DFT results

orthorhombic CsAgO₂ [No. 47] was studied in HSE06, where its volume equals 19.9 Å³/atom.

Within LDA, monoclinic InBiS₂ [No. 12] is found to have a volume of 25.1 Å³/atom.

monoclinic RhCu₂Ag₂ [No. 12] was studied in HSE12s, where its volume equals 14.7 Å³/atom.

cubic Hf₃ZnN [No. 221] was studied in revTPSS, where its volume equals 16.4 Å³/atom.

Mg2PbSe2S [C2/m] was studied in LDA, where its volume equals 21.3 Å³/atom.

monoclinic CsK₄H₅ [No. 12] was studied in LDA, where its volume equals 22.1 Å³/atom.

monoclinic GdTaO₄ [No. 13] ((001) in-plane biaxial strain of +2%) was studied in PET-OMat-S (machine-learned potential), where its volume equals 13.3 Å³/atom. Experimentally, unstrained GdTaO4 (P2/c) has a volume of 12.61 Å³/atom (diffraction).

monoclinic Ga₂Al₂P₃Sb [No. 8] was studied in HSE06, where its volume equals 22.4 Å³/atom.

cubic VMo [No. 227] was studied in PBEsol+SOC, where its volume equals 14.1 Å³/atom.

tetragonal NaMgBN₂ [No. 119] (under uniaxial strain of -0.75% in the [001] direction) was studied in r2SCAN, where its volume equals 14.7 Å³/atom.

Within r2SCAN, Ga4AlBN6 [R3] (at 2 GPa) is found to have a volume of 10.1 Å³/atom.

trigonal ZrTaSeTe₃ [No. 156] was studied in HSE06+D3(BJ), where its volume equals 24.8 Å³/atom.